Calculations on Cd2Br3Cl3 in No. 5 (pressurized to 1 GPa) with PBEsol yield an a-axis lattice constant of 10.85 Å, a unit cell dimension c of 7.328 Å, a density ρ of 4.189 g/cm^3, a ⟨dNN⟩ of 2.467 Å, a shortest center-to-vertex distance in the Cl coordination polyhedron of 2.393 Å and a longest Cl–neighbour distance in the first coordination sphere of 2.497 Å.
Calculations on Rb2CaMgF6 in No. 225 (pressurized to 3 GPa) with HSE06 yield an a-axis lattice constant of 8.408 Å, a density ρ of 3.903 g/cm^3, a ⟨dNN⟩ of 2.207 Å, a shortest center-to-vertex distance in the Mg coordination polyhedron of 1.985 Å, a longest Mg–neighbour distance in the first coordination sphere of 1.985 Å and a dilatation ΔV/V of -4.384 %.
With r²SCAN, we obtain for YSi (yttrium monosilicide) in No. 11 an a-axis lattice constant of 4.287 Å, a lattice parameter b of 3.840 Å, a unit cell dimension c of 5.698 Å, a density ρ of 4.470 g/cm^3, a ⟨dNN⟩ of 2.728 Å and an average distance d_avg from Si to the 2 nearest atoms of 2.498 Å. As measured, YSi (Cmcm) has a density of 4.53 g/cm³ (X-ray).
With r²SCAN, we obtain for In2GaAlP4 in No. 156 an a-axis lattice constant of 4.006 Å, a unit cell dimension c of 13.25 Å, a density ρ of 4.060 g/cm^3 and a ⟨dNN⟩ of 2.430 Å.
With PBEsol, we obtain for Ba2PbSnSe3S in No. 6 (uniaxial strain ε = +2% along [001]) an a-axis lattice constant of 7.568 Å, a lattice parameter b of 4.399 Å, a unit cell dimension c of 7.879 Å, a density ρ of 5.852 g/cm^3, a ⟨dNN⟩ of 2.963 Å and a shortest center-to-vertex distance in the Se coordination polyhedron of 2.830 Å.
Calculations on Ga3NP2 in No. 119 with r²SCAN yield an a-axis lattice constant of 3.651 Å, a unit cell dimension c of 15.26 Å, a density ρ of 4.655 g/cm^3, a ⟨dNN⟩ of 2.192 Å, a shortest center-to-vertex distance in the N coordination polyhedron of 2.076 Å and a longest N–neighbour distance in the first coordination sphere of 2.076 Å.
Calculations on TiSn3S7Se in No. 160 with r²SCAN yield an a-axis lattice constant of 7.454 Å, a unit cell dimension c of 17.48 Å, a density ρ of 4.190 g/cm^3 and a ⟨dNN⟩ of 2.523 Å.
With r²SCAN, we obtain for BaAu2Sn in No. 166 an a-axis lattice constant of 4.755 Å, a unit cell dimension c of 17.11 Å, a density ρ of 9.666 g/cm^3 and a ⟨dNN⟩ of 2.998 Å.
Calculations on ZrSe2Br2 in No. 12 (-3.6% (001) biaxial strain) with HSE06+D3 yield an a-axis lattice constant of 6.548 Å, a lattice parameter b of 11.98 Å, a unit cell dimension c of 7.541 Å, a density ρ of 5.016 g/cm^3, a ⟨dNN⟩ of 2.530 Å and a shortest center-to-vertex distance in the Zr coordination polyhedron of 2.679 Å.
Calculations on ZrTiSnSe6 in No. 156 with r2SCAN+D3(BJ) yield an a-axis lattice constant of 3.728 Å, a unit cell dimension c of 18.41 Å, a density ρ of 5.483 g/cm^3 and a ⟨dNN⟩ of 2.651 Å.
With r²SCAN, we obtain for B2 MgSc in No. 221 an a-axis lattice constant of 3.597 Å, a density ρ of 2.471 g/cm^3, a ⟨dNN⟩ of 3.115 Å and an average distance d_avg from Mg to the 8 nearest atoms of 3.115 Å. Measurements on it find a = 3.597 Å (CsCl type, 298 K).
Calculations on Rb2KInBr4 in No. 10 with r²SCAN yield an a-axis lattice constant of 8.276 Å, a lattice parameter b of 4.794 Å, a unit cell dimension c of 8.319 Å, a density ρ of 3.438 g/cm^3, a ⟨dNN⟩ of 3.358 Å and an angle between the a and c axes of the conventional cell of 109.4 degrees.
Calculations on chalcopyrite CGSe in No. 122 (+2.25% (110) biaxial strain) with r²SCAN yield an a-axis lattice constant of 5.629 Å, a unit cell dimension c of 11.35 Å, a density ρ of 5.383 g/cm^3, a ⟨dNN⟩ of 2.429 Å, a shortest center-to-vertex distance in the Se coordination polyhedron of 2.424 Å and a longest Se–neighbour distance in the first coordination sphere of 2.465 Å. Experimentally, unstrained CuGaSe2 (chalcopyrite, I-42d) has a density of 5.57 g/cm³ (X-ray density, X-ray diffraction). Experimentally, unstrained CuGaSe2 (I-42d) has a = 5.612 Å.
With PBEsol, we obtain for MgPb2SnSe4 in No. 12 an a-axis lattice constant of 13.93 Å, a lattice parameter b of 4.173 Å, a unit cell dimension c of 7.252 Å, a density ρ of 6.988 g/cm^3, a ⟨dNN⟩ of 2.863 Å and an angle between the a and c axes of the conventional cell of 100.1 degrees.
Calculations on In6AsP2Sb3 in No. 12 with r²SCAN yield an a-axis lattice constant of 6.989 Å, a lattice parameter b of 12.10 Å, a unit cell dimension c of 7.400 Å, a density ρ of 6.659 g/cm^3, a ⟨dNN⟩ of 2.835 Å and an angle between the a and c axes of the conventional cell of 108.3 degrees.
With r²SCAN, we obtain for MoTiSiGe3 in No. 5 (-2.25% (010) biaxial strain) an a-axis lattice constant of 4.734 Å, a lattice parameter b of 8.817 Å, a unit cell dimension c of 4.846 Å, a density ρ of 7.335 g/cm^3, a ⟨dNN⟩ of 2.505 Å and a shortest center-to-vertex distance in the Si coordination polyhedron of 2.468 Å.